DFT results

When AuInSe2 [P3m1] is calculated with PBEsol, the lattice constant a is 4.293 Å, the c-axis lattice parameter is 6.877 Å, the crystallographic density D<sub>x</sub> is 7.104 g/cc and the ⟨d<sub>NN</sub>⟩ is 2.575 Å.

We ran PBE on Ga<sub>3</sub>Al<sub>3</sub>Sb<sub>3</sub>Bi<sub>2</sub>As [Cm] (at 6 GPa) and found that its lattice constant a is 7.340 Å, its lattice parameter b is 12.72 Å, its c-axis lattice parameter is 7.335 Å, its crystallographic density D<sub>x</sub> is 5.902 g/cc, its ⟨d<sub>NN</sub>⟩ is 2.537 Å and its distance from aluminum to the closest atom in its first coordination shell is 2.421 Å.

When ordered TlCl<sub>0.5</sub>I<sub>0.5</sub> [Amm2] (-1.5% uniaxial strain along [100]) is calculated with PBEsol, the lattice constant a is 4.829 Å, the lattice parameter b is 4.556 Å, the c-axis lattice parameter is 12.29 Å, the crystallographic density D<sub>x</sub> is 7.011 g/cc, the ⟨d<sub>NN</sub>⟩ is 3.080 Å and the distance from chlorine to the closest atom in its first coordination shell is 2.920 Å.

When Ge<sub>2</sub>SiC [P3m1] (-1.5% biaxial strain in the (0001) plane) is calculated with PBE, the lattice constant a is 3.534 Å, the c-axis lattice parameter is 6.108 Å, the crystallographic density D<sub>x</sub> is 4.658 g/cc, the ⟨d<sub>NN</sub>⟩ is 2.116 Å, the distance from silicon to the closest atom in its first coordination shell is 2.295 Å and the largest Si–ligand distance in the first coordination shell is 2.427 Å.

When SnGeSeTe [Pm] is calculated with rev-vdW-DF2, the lattice constant a is 4.606 Å, the lattice parameter b is 4.169 Å, the c-axis lattice parameter is 11.62 Å, the crystallographic density D<sub>x</sub> is 5.923 g/cc, the ⟨d<sub>NN</sub>⟩ is 2.730 Å and the conventional-cell β is 90.58 deg.

We ran PBE+U on BaFe<sub>2</sub>Ta<sub>2</sub>O<sub>9</sub> [I4/mmm] and found that its lattice constant a is 3.951 Å and its c-axis lattice parameter is 26.26 Å.

We ran PBEsol on VNbO<sub>4</sub> [Cmmm] and found that its lattice constant a is 6.568 Å, its lattice parameter b is 6.660 Å, its c-axis lattice parameter is 2.954 Å, its crystallographic density D<sub>x</sub> is 5.341 g/cc and its ⟨d<sub>NN</sub>⟩ is 1.971 Å.

When Au<sub>4</sub>NF [P-43m] is calculated with PBEsol (remark: doubtful), the lattice constant a is 4.810 Å, the ⟨d<sub>NN</sub>⟩ is 2.017 Å and the distance from gold to the closest atom in its first coordination shell is 1.984 Å.

When ordered SnS<sub>1.5</sub>Te<sub>0.5</sub> [Ima2] is calculated with PBE, the lattice constant a is 7.912 Å, the lattice parameter b is 10.78 Å, the c-axis lattice parameter is 7.562 Å, the crystallographic density D<sub>x</sub> is 4.749 g/cc, the ⟨d<sub>NN</sub>⟩ is 2.661 Å and the distance from sulfur to the closest atom in its first coordination shell is 2.604 Å.

We ran r2SCAN on ordered W<sub>0.8</sub>Mo<sub>0.2</sub>N [P-6m2] (+0.5% uniaxial strain along [0001]) and found that its lattice constant a is 2.854 Å, its c-axis lattice parameter is 14.54 Å, its crystallographic density D<sub>x</sub> is 14.60 g/cc, its ⟨d<sub>NN</sub>⟩ is 2.183 Å, its distance from tungsten to the closest atom in its first coordination shell is 2.151 Å and its largest W–ligand distance in the first coordination shell is 2.206 Å.

We ran PBEsol on Ga<sub>7</sub>AlP<sub>3</sub>As<sub>5</sub> [Pm] (-2% biaxial strain in the (001) plane) and found that its lattice constant a is 6.695 Å, its lattice parameter b is 3.867 Å, its c-axis lattice parameter is 13.20 Å, its crystallographic density D<sub>x</sub> is 4.846 g/cc, its ⟨d<sub>NN</sub>⟩ is 2.366 Å and its distance from aluminum to the closest atom in its first coordination shell is 2.361 Å.

When LaMnGe<sub>2</sub>O<sub>7</sub> [Cmme] is calculated with PBE+U, the lattice constant a is 8.140 Å, the lattice parameter b is 14.21 Å and the c-axis lattice parameter is 4.787 Å.

When monoclinic HfO2 [P21/c] (at 3 GPa) is calculated with PBEsol, the lattice constant a is 5.041 Å, the lattice parameter b is 5.154 Å, the c-axis lattice parameter is 5.195 Å, the crystallographic density D<sub>x</sub> is 10.50 g/cc, the ⟨d<sub>NN</sub>⟩ is 2.059 Å and the distance from oxygen to the closest atom in its first coordination shell is 2.030 Å. As measured, HfO2 (P21/c) has a = 5.117, b = 5.175, c = 5.291 Å (on the paper's own axes). As measured, HfO2 (monoclinic, baddeleyite type, P21/c) at ambient pressure has a density of 10.108 g/cm³ (298 K, X-ray density).

When ordered Ga<sub>0.5</sub>Al<sub>0.5</sub>N [R3m] (at 3 GPa) is calculated with PBEsol, the lattice constant a is 3.123 Å, the c-axis lattice parameter is 15.29 Å, the crystallographic density D<sub>x</sub> is 4.812 g/cc, the ⟨d<sub>NN</sub>⟩ is 1.896 Å and the average N-site bond length (4 nearest neighbors) is 1.912 Å.

We ran r2SCAN on Ge5Si [Imm2] (+0.75% biaxial strain in the (001) plane) and found that its lattice constant a is 4.013 Å, its lattice parameter b is 12.03 Å, its c-axis lattice parameter is 5.597 Å, its crystallographic density D<sub>x</sub> is 4.807 g/cc, its ⟨d<sub>NN</sub>⟩ is 2.427 Å and its distance from silicon to the closest atom in its first coordination shell is 2.409 Å.

We ran LDA on HfTi<sub>2</sub>VO<sub>8</sub> [P2] and found that its lattice constant a is 5.338 Å, its lattice parameter b is 5.348 Å, its c-axis lattice parameter is 5.520 Å, its crystallographic density D<sub>x</sub> is 5.450 g/cc, its ⟨d<sub>NN</sub>⟩ is 1.905 Å and its conventional-cell β is 118.8 deg.